Simulation summary

At the SevenNet-0 (machine-learned potential) level, tetragonal HfO<sub>9</sub>Sn<sub>2</sub>Sr<sub>3</sub> (space group P4/mmm) shows a Voigt–Reuss–Hill shear modulus of 84.46 GPa, a modulus of elasticity (Hill average) of 212.7 GPa, a C<sub>11</sub> of 284.9 GPa, a C<sub>12</sub> of 74.97 GPa, a C<sub>13</sub> of 79.57 GPa and a C<sub>33</sub> of 284.9 GPa.

According to PBE+D3(BJ), CdHgBr2I2 (space group P-4m2) (-3% biaxial strain in the (001) plane) has an elastic strain energy of 4.452 meV/atom and a mean biaxial stress (tension positive) of -0.652 GPa.

According to SevenNet-0 (machine-learned potential), orthorhombic CoCu<sub>2</sub>Ni (space group Imm2) (+1.5% uniaxial strain along [001]) has an elastic strain energy of 1.228 meV/atom and a uniaxial stress σ (positive in tension) of 2.329 GPa.

According to PBE, hexagonal AsTi (space group P6<sub>3</sub>/mmc) (+2% biaxial strain in the (0001) plane) has a perpendicular strain ε<sub>⊥</sub> along the (0001) normal of -1.746 %.

At the PBE+D3(BJ) level, Si2GeO6 (space group C2) (+1.5% uniaxial strain along [100], other dimensions held) shows a theoretical lowest direct band-gap energy E<sub>dir</sub> of 4.736 eV.

According to PBE, Pb2HfTiO6 (space group P4mm) has a theoretical band gap of 2.36 eV.

According to SCAN, Cu (space group Fm-3m) has a mean atomic volume of 11.3 Å³ per atom. As measured, it has a volume of 11.49 Å³/atom (180 K, diffraction).

According to WC, Pt (space group Fm-3m) has a DOS within ~0.2 eV of E<sub>F</sub> of 1.881 states/eV per atom and a ⟨v<sub>F</sub>⟩ of 4.087 10⁵ m/s.

At the HSE06@PBE level, columbite-type O<sub>2</sub>Sn shows a theoretical band gap of 2.73 eV. Measurements on O2Sn (Pbcn) find a band gap of 3.74 eV (film, optical transmission).

At the PBEsol level, hexagonal ordered Hg<sub>0.5</sub>Zn<sub>0.5</sub>S (space group P6<sub>3</sub>mc) (+0.8% uniaxial strain along [11-20]) shows an elastic strain energy of 0.260 meV/atom and a uniaxial stress σ (positive in tension) of 0.466 GPa.

At the PET-OMat-S (machine-learned potential) level, hexagonal Fe<sub>4</sub>MnNb (space group P-6m2) (remark: without LO-TO splitting) shows a highest optical phonon frequency at Γ of 354 cm-1.

According to WC, cubic Ba<sub>2</sub>O<sub>6</sub>SnTi (space group Fm-3m) has a theoretical lowest direct band-gap energy E<sub>dir</sub> of 2.961 eV.

At the PBEsol level, tetragonal O<sub>6</sub>Pb<sub>2</sub>TiZr (space group P4mm) (-3.6% biaxial strain in the (100) plane) shows a directional harmonic mean hole mass ⟨1/m<sub>h</sub>*⟩⁻¹ of 0.465 mₑ, an elastic strain energy of 27.89 meV/atom and a mean biaxial stress (tension positive) of -10.22 GPa.

According to WC, In3GaO6 (space group R3) has a theoretical band gap of 1.24 eV.

According to PET-OMat-S (machine-learned potential), AlB2-type B<sub>2</sub>Hf (space group P6/mmm) (+1.5% uniaxial strain along [0001]) has a frequency of the lowest Γ-point optical mode (negative values denote imaginary frequencies) of 426.6 cm-1.

At the r²SCAN+D3(BJ) level, SrAl4 (space group I4/mmm) (remark: doubtful) shows a DOS within ~0.2 eV of E<sub>F</sub> of 0.220 states/eV per atom.

According to rVV10, Pb4SnS3Te2 (space group I4mm) (+2% uniaxial strain along [110]) (remark: doubtful: the gap is so narrow that the bands may be crossed or inverted) has a theoretical lowest direct band-gap energy E<sub>dir</sub> of 0.140 eV.

At the PBE level, monoclinic Co<sub>4</sub>LaP<sub>4</sub>Y (space group C2/m) (-1% biaxial strain in the (001) plane) shows a longest Co–neighbour distance in the first coordination sphere of 2.315 Å and a perpendicular strain ε<sub>⊥</sub> along the (001) normal of 0.496 %.

At the r2SCAN level, VNbO4 (space group P-4m2) (remark: doubtful: it includes the strain energy of another functional's geometry) shows a ΔH<sub>f</sub> of -2.64 eV per atom.

According to PBEsol, rhombohedral K₄AlTaCl₁₂ (space group R-3m) (+2.4% (10-10) biaxial strain) has a unit-cell parameter a of 6.881 Å, a c of 35.37 Å, a mass density of 2.665 g/cc, an avg. NN distance r<sub>NN</sub> of 2.510 Å, a minimum first-shell distance around K of 3.050 Å and a longest K–neighbour distance in the first coordination sphere of 3.561 Å.

At the vdW-DF2 level, tetragonal CuO<sub>2</sub>Sn (space group P4mm) shows a mean atomic volume of 17.5 Å³ per atom.

At the SCC-DFTB (tight binding) level, 4H-Ag (space group P63/mmc) (+1.5% uniaxial strain along [1-100]) shows a frequency of the lowest Γ-point optical mode (negative values denote imaginary frequencies) of 30.85 cm-1.

At the MACE-MPA-0 (machine-learned potential) level, trigonal CoPb<sub>2</sub>Se<sub>2</sub>Te (space group P3m1) shows a C<sub>44</sub> of 19.21 GPa.

According to PBE+U, monoclinic O<sub>8</sub>RbV<sub>3</sub> (space group P2<sub>1</sub>/m) has a max. atomic spin moment m<sub>s</sub> of 0.000 μB.